DFT results

r2SCAN+SOC run on PdAu6In2 (C2/m, no. 12), (010) face, slab thickness = 8.2 Å (remark: doubtful: it includes the strain energy of another functional's geometry) finished: specific surface energy = 1.1 J/m^2
r²SCAN run on Ta3N5 (Cmcm), Sn substituting for Ta (site 2 of 2), 16.7% Sn finished: lattice constant a = 3.877 Å, lattice constant b = 10.39 Å, c lattice constant = 10.38 Å, average distance from the dopant site to its 6 nearest neighbors = 2.174 Å, ΔV/V (per-atom volumes) = 2.148 %
HISS run on ScOCl, Br substituting for Cl in a sheet, 1 in 8 finished: electron affinity (EA) = 3.0 eV
SevenNet-l3i5 (machine-learned potential) run on SrPtZn (Pnma), (010) surface, 8.9 Å film finished: specific surface energy = 0.6 J/m^2
MEAM (force field) run on FeCo6Ni5 (Immm, no. 71) finished: G_VRH = 91.46 GPa, Hill-averaged Young's modulus = 239.1 GPa, Poisson's ratio (Voigt–Reuss–Hill average) = 0.307, isotropic aggregate VP = 6.128 km/s, transverse acoustic velocity vT in polycrystalline form = 3.231 km/s, Debye temperature from elastic constants = 482.1 K
PBEsol run on La3Rh9B2Sb (P-3m1), Cl substituting for B, 1 in 4 finished: ΔE_sub = 2.1 eV
r2SCAN+SOC run on Pd7BiTe2 (I4/mmm, no. 139), (100) face, slab thickness = 8.7 Å finished: WF = 4.6 eV
HISS run on HfTi4NbN6 (Pm), neutral B interstitial, 24-atom cell finished: DOS within ~0.4 eV of EF = 0.302 states/eV per atom
r²SCAN run on Mg23AuZn4Ga4 (P1, no. 1) finished: DOS within ~0.4 eV of EF = 0.357 states/eV per atom
HSE06 run on CsRb4Br5 (Immm, no. 71), Sr_Rb (site 2 of 2), sublattice concentration 1/12 finished: computed max. energy gap near EF = 5.165 eV, computed energy gap between occupied and unoccupied states = 0.000 eV
PBEsol run on Y6Rh5Pd (Cmmm, no. 65), (010) face, slab thickness = 14.4 Å finished: specific surface energy = 1.4 J/m^2
HSEsol run on Ti2MoCu (Fm-3m, no. 225) finished: DOS within ~0.2 eV of EF = 0.616 states/eV per atom, mean carrier speed at the Fermi energy = 4.511 10⁵ m/s
r2SCAN+D3(BJ) run on kermesite (antimony oxysulfide) (P-1, no. 2) finished: lattice constant a = 5.840 Å, lattice constant b = 8.114 Å, c lattice constant = 10.68 Å, ρ = 4.865 g/cm3, average distance from each atom to its closest neighbor = 2.286 Å, average interlayer spacing = 5.349 Å; vs experimental value: a = 8.142, b = 10.697, c = 5.784 Å (single crystal, single-crystal X-ray diffraction, on the paper's own axes), density 4.68 g/cm³ (kermesite)
r²SCAN run on ScPtPd6 (P4/mmm, no. 123) finished: lattice constant a = 5.534 Å, c lattice constant = 4.029 Å
LDA run on Y3IrNi2Al3 (P-62m) (remark: doubtful: it includes the strain energy of another functional's geometry) finished: formation enthalpy = -0.7 eV per atom
HISS run on BaPd2Bi3 (R-3m), neutral Pd vacancy (next to 6 Bi), 24-atom cell finished: DOS within ~0.4 eV of EF = 0.295 states/eV per atom
r²SCAN run on HfTiO4 (hafnium titanate) (P2_1, no. 4) finished: lattice constant a = 4.846 Å, lattice constant b = 4.942 Å, c lattice constant = 5.098 Å
r²SCAN run on LaSe2 (lanthanum diselenide) (C2/m, no. 12) finished: lattice constant a = 8.388 Å, lattice constant b = 5.398 Å, c lattice constant = 7.998 Å
HSE06 run on GeSi3 (Pm, no. 6) finished: computed max. energy gap near EF = 0.791 eV, computed energy gap between occupied and unoccupied states = 0.791 eV
WC run on MgIn2 (Cm), (010) surface, 5.0 Å film (remark: doubtful: it includes the strain energy of another functional's geometry) finished: specific surface energy = 0.6 J/m^2
PBEsol run on Zr2RuOsFe2Sn2 (P-42m, no. 111) finished: DOS within ~0.4 eV of EF = 0.365 states/eV per atom, ZrRuFeSn–ZrOsFeSn mixing energy (P-43m endmembers as reference) = -0.524 meV atom⁻¹
HSE06 run on In5AlAs3Sb3 (Amm2), Sn substituting for As (next to 6 In), 1 in 12 finished: DOS within ~0.4 eV of EF = 0.305 states/eV per atom
PBEsol run on MgY2GeO6 (R-3, no. 148), neutral V_Ge, 40-atom simulation cell, with respect to the elemental phases finished: defect formation energy = 10.7 eV
r²SCAN run on Ga2Te5 (digallium pentatelluride) (I4/m, no. 87), Ni_Ga, sublattice concentration 1/8 finished: total magnetization of the cell = 3 μB, largest single-site spin moment (m_max) = 1.293 μB
r2SCAN+rVV10 run on Mo3VS3Te5 (P1, no. 1), neutral Vac_Te (site 4 of 5), 24-atom simulation cell, with respect to the elemental phases finished: defect formation energy = 1.9 eV
HSE06 run on Mg2ZnSi, (010) thin film, ~8 Å thick, indexed on the ordered crystal's axes, outermost Mg replaced by Al finished: computed band-gap energy = 0.0 eV
HISS+SOC run on Ga3AlPSb3 (P3m1, no. 156), (11-20) face, slab thickness = 8.4 Å (remark: doubtful: this k-mesh is coarse for a metal) finished: electron affinity (EA) = 3.8 eV
r²SCAN run on Ag14GaSn (Amm2, no. 38), neutral V_Ag (site 6 of 7), 32-atom simulation cell, with respect to the elemental phases finished: defect formation energy = 0.3 eV
HSE06 run on HgGe2S2 (R-3m, no. 166), (11-20) face, slab thickness = 3.6 Å finished: electron affinity (EA) = 4.5 eV
r2SCAN+D3(BJ)-ATM run on Rb2TiF5 (Immm, no. 71), (010) face, slab thickness = 12.6 Å finished: DOS within ~0.2 eV of EF = 0.145 states/eV per atom, spin polarization near EF = 100 %, largest single-site spin moment (m_max) = 0.857 μB
LDA run on Hf2ZrTi2S10 (P-3m1, no. 164), neutral V_Ti, 45-atom simulation cell, with respect to the elemental phases (remark: doubtful: it includes the strain energy of another functional's geometry) finished: defect formation energy = 5.5 eV
r²SCAN run on hcp elemental iron (P6_3/mmc, no. 194), Ni_Fe, sublattice concentration 1/36 finished: DOS within ~0.4 eV of EF = 0.939 states/eV per atom, spin polarization near EF = -71.58 %, total magnetization of the cell = 96.45 μB, largest single-site spin moment (m_max) = 2.878 μB